Calculated properties

Q: What does PBE+rVV10L give for P4As [I4/mmm, tetragonal]?
A: The volume is 17.6 Å³/atom.

Q: What does rSCAN give for hcp Rh [P63/mmc] (at 3 GPa)?
A: The volume is 13.8 Å³/atom.
Experimentally, Rh (Fm-3m) at ambient pressure has a volume of 13.75 Å³/atom (diffraction).

Task: estimate the PET-OMat-S (machine-learned potential) result for rutile TaO2 [P42/mnm, tetragonal].
Answer: volume 12.0 Å³/atom
When TaO2 (I41/a) is measured, the volume is 11.31 Å³/atom (diffraction).

Task: estimate the PW91 result for In4P2AsSb [P-4m2, tetragonal] (-1.5% biaxial strain in the (001) plane).
Answer: volume 28.8 Å³/atom

Q: What does DFT (LDA) give for Y2GaAlN4 [P2/m, monoclinic]?
A: The volume is 11.3 Å³/atom.

Q: What does DFT (r2SCAN) give for AlIn5PAs5 [Pm, monoclinic]?
A: The volume is 27.0 Å³/atom.

Q: What does PET-OMAD-S (machine-learned potential) give for GeSi5 [P3m1, trigonal]?
A: The volume is 20.4 Å³/atom.

Task: estimate the DFT (LDA) result for InGa3O6 [R3] (+1% biaxial strain in the (0001) plane).
Answer: volume 10.3 Å³/atom

Q: What does DFT (PBE) give for Pb2Sn4S3Se3 [P2/m, monoclinic] (-1.6% biaxial strain in the (001) plane)?
A: The volume is 27.0 Å³/atom.

Q: What does DFT (PBEsol) give for KLiH2Se2 [P-4m2, tetragonal]?
A: The volume is 21.7 Å³/atom.

Q: What does DFT (LDA) give for MgAgB2 [P-6m2, hexagonal] (at 6 GPa)?
A: The volume is 11.7 Å³/atom.

Q: What does DFT (r2SCAN) give for Pd3Cu3Sn2 [R-3m, rhombohedral] (at 4 GPa)?
A: The volume is 14.7 Å³/atom.

Task: estimate the PET-OMat-S (machine-learned potential) result for Zn4SSe2Te [P3m1, trigonal] (+0.8% biaxial strain in the (0001) plane).
Answer: volume 24.5 Å³/atom

Task: estimate the DFT (PBEsol) result for LiAuSb [P4/nmm, tetragonal].
Answer: volume 21.8 Å³/atom

Task: estimate the SevenNet-l3i5 (machine-learned potential) result for HgMnSi [F-43m] (remark: not the ground state).
Answer: volume 20.5 Å³/atom

Task: estimate the GFN1-xTB (tight binding) result for WS2 [P63/mmc] (-0.75% uniaxial strain along [1-100]).
Answer: volume 17.0 Å³/atom
In experiments on unstrained WS2 (P63/mmc), the volume is 17.68 Å³/atom (diffraction).